Compound  Space group  System  measured  Functional  Average volume per atom [Å³/atom]
Sr2NiSi3  Pmm2  -  -  WC  22
Ni4Sr3BaSi4  I4mm, #107  -  -  r2SCAN  24
BeO  F-43m  +2% biaxial strain in the (110) plane  unstrained BeO (P63mc): volume 6.90 Å³/atom (diffraction)  MS2  7
CoNi2  I4/mmm  -0.5% biaxial strain in the (001) plane  -  PBEsol  10
epsilon1-Cu3Ge  -  (001) biaxial strain, ε = -1.5%  -  HSE06  13
Ti5Ta3  P4/mmm, #123  -  -  r2SCAN  17
GaInN2  R-3m, #166  at 6 GPa  -  PBEsol  11
In3NPSb  P3m1, #156  -  -  LDA  24
SbScO3  R3m, #160  -  -  HISS  15
CH5NO2  Pc, #7  at 4 GPa  -  rVV10  7
ZnAuLaP2  P3m1, #156  -  -  SCAN+rVV10  20
Sr4CoAu  P4/mmm  -  -  MACE-MPA-0 (machine-learned potential)  36
AlBN2  P-4m2, #115  (001) biaxial strain, ε = -1%  -  PET-OMAD-S (machine-learned potential)  8
AgMgRbTe2  I-4m2, #119  -  -  PBEsol  31
Zn3BeTe4  P-43m, #215  (001) biaxial strain, ε = -1.5%  -  MACE-MPA-0 (machine-learned potential)  28
CdMgSTe  R3m, #160  -  -  r2SCAN  29